Calculated properties

Calculations on Ta3NbFe4Co4Ga4 (space group P-43m) (+3% biaxial strain in the (111) plane) with r²SCAN yield a net magnetic moment μ of 0.26 μB per atom.
With r²SCAN, we obtain for trigonal BaO₉Sr₂Ti₃ (space group P3̄m1) (uniaxial strain ∥ [112̄0]: +0.8%) an atomic volume of 12.3 Å³ per atom.
Calculations on triclinic C₁₈H₁₆Cl₂N₄Pd (space group P1̄) (under 1.5 GPa) with HSE06+D3 yield a calculated smallest direct gap of 4.239 eV.
Calculations on Mn4GaAl (space group Cmmm) with SevenNet-l3i5 (machine-learned potential) (remark: doubtful: it relaxed to a cell whose proportions differ from the given one's by over 8%) yield a bulk modulus of 120 GPa.
With PET-OMat-S (machine-learned potential), we obtain for tetragonal BiTeU (space group P4/nmm) an atomic volume of 30.0 Å³ per atom.
Calculations on orthorhombic Al₃As₃InP (space group Amm2) (+3% shear, axes [100] and [001]) with r²SCAN yield a median ħω of optical transitions of 4.716 eV, a strain-induced change in total energy of 3.502 meV/atom and a τ_shear of 1.589 GPa.
With GFN1-xTB (tight binding), we obtain for tetragonal MoRh₈ (space group I4/mmm) an elastic constant C44 of 97.23 GPa, a polycrystalline Poisson's ratio ν (Hill average) of 0.296, a longitudinal wave velocity of the polycrystalline aggregate of 4.976 km s⁻¹, a transverse acoustic velocity v_T in polycrystalline form of 2.679 km s⁻¹ and an elastic Debye temperature θ_D of 362.4 K.
With HSE06, we obtain for tetragonal AuInMg₂S₄ (space group I4̄2m) (ε_biax = +3% in the (001) plane) a calculated smallest direct gap of 2.208 eV, a strain-induced change in total energy of 6.956 meV/atom and a half-trace of the in-plane stress tensor (compression negative) of 1.590 GPa.
Calculations on monoclinic CuF₆Zr (space group P2/c) with PBEsol yield a net magnetic moment μ of 0.12 μB per atom.
In the lab, B4CCl6O (R3m) shows a volume of 22.69 Å³/atom (292 K, diffraction). With r²SCAN+D3(BJ), we obtain for rhombohedral B₄CCl₆O (space group R3m) an atomic volume of 21.1 Å³ per atom.
With TASK, we obtain for monoclinic CdInLiSe₃ (space group Cm) a calculated smallest direct gap of 2.410 eV.
With LDA, we obtain for rhombohedral PSb₂Te₄ (space group R3̄m) (remark: without LO-TO splitting) a highest phonon wavenumber at q = 0 (without LO–TO splitting) of 200 cm^-1.
With r²SCAN, we obtain for tetragonal Cu₂LuO₄ (space group I4₁/a) (uniaxial strain ∥ [001]: -2%) a mean density of states in a window of roughly ±0.4 eV centred on E_F of 0.240 states/eV per atom, a spin polarisation near the Fermi level of 88.98 %, a largest atomic spin magnetic moment of 0.323 μB, a strain-induced change in total energy of 4.786 meV/atom and a uniaxial normal stress (compression negative) of -7.023 GPa.
With HSE06+D3(BJ), we obtain for orthorhombic AgAs₃C₄ (space group Ima2) a calculated band gap E_g of 0.00 eV.
With MACE-MPA-0 (machine-learned potential), we obtain for Ta2CoIrGe2 (space group Pmc21) (+2.4% biaxial strain in the (100) plane) an atomic volume of 15.0 Å³ per atom.
With r²SCAN+D3(BJ), we obtain for monoclinic Ga₂Sb₂Se₃Te₃ (space group P2/m) a mass per unit volume of 6.115 g cm⁻³, an average nearest-neighbor distance ⟨d_NN⟩ of 2.696 Å, a length of lattice vector a of 7.019 Å, a cell length b of 3.985 Å, a lattice constant c of 9.936 Å and a lattice parameter β (conventional cell) of 101.5 degrees.
Calculations on YCrGa5 (space group P4/mmm) (no spin) with r²SCAN yield a mean density of states in a window of roughly ±0.4 eV centred on E_F of 0.716 states/eV per atom and an energy difference ΔE relative to the ferromagnetically initialised solution of 852.5 meV per Cr atom.
Calculations on tetragonal GaMn₂Ru (space group P4/mmm) (under 8 GPa) with PBEsol+DMFT yield a long-time d-shell moment in the paramagnet (maximum over sites) of 3.028 μB and a max. d-shell μ_inst of 3.316 μB.
With r²SCAN, we obtain for trigonal LaNbO₆Si (space group P3̄1c) an electron band mass of 1.44 mₑ.
Calculations on Cr3Pt7 (space group C2/m) with HSE06 (remark: doubtful: it includes the strain energy of another functional's geometry) yield a formation enthalpy of -0.36 eV per atom.
Calculations on tetragonal AsLaO₄ (space group I4₁/amd) with r²SCAN yield an elastic constant C33 of 271.8 GPa, an elastic constant C44 of 42.34 GPa, a polycrystalline Poisson's ratio ν (Hill average) of 0.359, a longitudinal wave velocity of the polycrystalline aggregate of 5.737 km s⁻¹, a transverse acoustic velocity v_T in polycrystalline form of 2.693 km s⁻¹ and an elastic Debye temperature θ_D of 365.9 K.
With SCAN+rVV10, we obtain for rhombohedral BiS₃Sc (space group R3c) (remark: doubtful) an electron band mass of 0.74 mₑ.
Calculations on orthorhombic Hg₄MgS₄Se (space group Imm2) with PET-MAD-S 1.6 (machine-learned potential) yield a formation enthalpy of -0.51 eV per atom.
Calculations on tetragonal C₅Hf₄Nb (space group I4/m) with r²SCAN yield a length of lattice vector a of 7.278 Å, a lattice constant c of 4.607 Å, a mass per unit volume of 11.80 g cm⁻³ and an average nearest-neighbor distance ⟨d_NN⟩ of 2.286 Å.